Simulation summary

We ran HSEsol on Sr2CuTeO6 (I4/m, tetragonal) (remark: doubtful) and found that its calculated largest energy gap near the Fermi level is 2.845 eV.

When LaYTa2O8 (P2) is calculated with DFT-r2SCAN, the calculated largest energy gap near the Fermi level is 4.428 eV and the calculated electronic gap between occupied and empty levels is 4.428 eV.

When the point defect V_N (q = 0) (next to 1 Mg and 3 Sn) in MgSnN2 (R3m, rhombohedral) (28 atoms per supercell) is calculated with DFT-PBEsol, the calculated largest energy gap near the Fermi level is 0.496 eV and the calculated electronic gap between occupied and empty levels is 0.000 eV. As measured, undoped MgSnN2 (alloy, Fm-3m) has a band gap of 2.3 eV.

We ran SCAN on the point defect V_Sn (q = 0) (next to 5 S and 1 Se) in a sheet of TiSn3S7Se (36 atoms per supercell) and found that its calculated largest energy gap near the Fermi level is 0.475 eV and its calculated electronic gap between occupied and empty levels is 0.475 eV.

We ran RPBE on a neutral As-on-Ga antisite in zinc-blende GaAs (F-43m) (32-atom cell) and found that its calculated largest energy gap near the Fermi level is 0.370 eV and its calculated electronic gap between occupied and empty levels is 0.370 eV. Experimentally, undoped GaAs (cubic, F-43m) has a band gap of 1.42 eV (direct).

When the point defect In_Ga in GaAl2N3 (Cmc21, orthorhombic) (1 out of 4) is calculated with PBE0@PBE (remark: doubtful), the calculated largest energy gap near the Fermi level is 4.486 eV. Measurements on GaAl2N3 (alloy, P63mc) find a band gap of 4.87 eV (film, optical transmittance and reflectance).

When the point defect V_Te (q = 0) in a sheet of InTe (36 atoms per supercell) is calculated with HSE06+D3(BJ), the calculated largest energy gap near the Fermi level is 1.093 eV and the calculated electronic gap between occupied and empty levels is 1.093 eV.

We ran DFT-PBE on the point defect V_Al (q = 0) (next to 1 As, 1 P and 2 Sb) in Al5PAs2Sb2 (Cm, monoclinic) (30 atoms per supercell) and found that its calculated largest energy gap near the Fermi level is 0.554 eV and its calculated electronic gap between occupied and empty levels is 0.000 eV.